First-principles data

Crystal  Space group  System  Theory  Remark  Result  measured
Ba3Fe3In2  P63/mmc  -  DFT-PBE  -  lattice constant a 6.244 Å; unit cell dimension c 13.74 Å  -
CaMgAsBr  Pmm2  -  DFT-PBE  -  Voigt–Reuss–Hill shear modulus 6.16 GPa; isotropic Young's modulus in the Voigt–Reuss–Hill (VRH) scheme 17.02 GPa; Poisson's ratio νH in the Hill approximation 0.381; polycrystalline longitudinal elastic wave velocity vl 3.434 km/s; transverse wave speed cT in a polycrystalline solid 1.506 km/s  -
RbSnBr3  Pm-3m, cubic  (111) in-plane biaxial strain of -0.5%  DFT-PBE  without LO-TO splitting  highest Γ-point phonon frequency 39 cm^-1  -
WReSSe3  -  two-dimensional crystal  WC  -  near-Fermi-level density of states (DOS, window half-width ≈ 0.2 eV) 0.412 states/eV per atom  -
Al5Co2MnPtAu  Pm, monoclinic  -  DFT (LDA)  -  near-Fermi-level density of states (DOS, window half-width ≈ 0.2 eV) 0.473 states/eV per atom; near-EF spin polarization -22.25 %; largest local magnetic moment (spin contribution) 1.511 μB  -
ScAlO3  Cm, monoclinic  -  rSCAN  doubtful  mh* (harmonic average over directions) 1.632 m_0  -
LuGa3O6  Cm  -  DFT-PBE  -  formation energy per atom -2.24 eV atom⁻¹  -
LiAuF6  R-3, rhombohedral  (0001) in-plane biaxial strain of -1.6%  DFT (LDA)  -  lowest optical phonon frequency at Γ (imaginary shown as negative) 165.7 cm^-1  -
ordered HgS0.5Se0.25Te0.25  P1, triclinic  P1 ordered phase, 58% dissimilar pairs  PET-OMat-S (machine-learned potential)  -  average volume per atom 30.3 Å³ per atom  -
SnSiO4  Fmmm  -  rigid-ion Morse (force field)  -  K0 89 GPa  -
LaCoO2S  Pmm2, orthorhombic  -  DFT-PBE  -  average volume per atom 15.2 Å³ per atom  -
Ca2CrO2Cl2  I4/mmm, tetragonal  -  SevenNet-0 (machine-learned potential)  not the ground state  average volume per atom 17.4 Å³ per atom  -
Ga3P2As  I-4m2, tetragonal  -  MACE-MPA-0+D3(BJ) (machine-learned potential)  -  formation energy per atom -0.38 eV atom⁻¹  -
GeSi3O8  Cmmm  -0.8% biaxial strain in the (001) plane  DFT-PBEsol  -  mh* (harmonic average over directions) 1.259 m_0; strain energy per atom 1.655 meV per atom; average in-plane stress (tensile positive) -3.999 GPa  -
Lu2Sc2Si3  P-6m2, hexagonal  -  PET-OMAD-S (machine-learned potential)  -  K0 67 GPa  -
Sn2CGe  P-4m2, tetragonal  -  LAK  doubtful: it includes the strain energy of another functional's geometry  formation energy per atom 0.67 eV atom⁻¹  -
Pd3AuInSn  P3m1, trigonal  -  RPBE  -  near-Fermi-level density of states (DOS, window half-width ≈ 0.2 eV) 0.424 states/eV per atom  -
NbMo  Cmmm  at 16 GPa  DFT-PBEsol  without LO-TO splitting  highest Γ-point phonon frequency 287 cm^-1  -
AuAgSn8  C222, orthorhombic  -  DFT-PBE  -  near-Fermi-level density of states (DOS, window half-width ≈ 0.2 eV) 0.481 states/eV per atom  -
Ta3AlC2 MAX phase  -  -  MACE-MPA-0 (machine-learned potential)  -  average volume per atom 13.1 Å³ per atom  volume = 13.18 Å³/atom (293 K, diffraction)
HfAu2  I4/mmm  -  DFT-r2SCAN  -  average volume per atom 18.3 Å³ per atom  -
Föppl-structure LiO  -  [11-20] axis strained uniaxially by +0.8%  PBE+D3(BJ)  -  calculated bandgap energy 2.05 eV  unstrained LiO (P63/mmc): optical gap = 3.0 eV (powder, 295 K, UV/Vis diffuse reflectance)
NiO  R-3m, rhombohedral  (0001) in-plane biaxial strain of -1.5%  rigid-ion Morse (force field)  -  strain energy per atom 5.207 meV per atom; average in-plane stress (tensile positive) -6.199 GPa  -
TlAgNiF4  I4mm, tetragonal  -  DFT-r2SCAN  -  net magnetization 0.29 Bohr magnetons per atom  -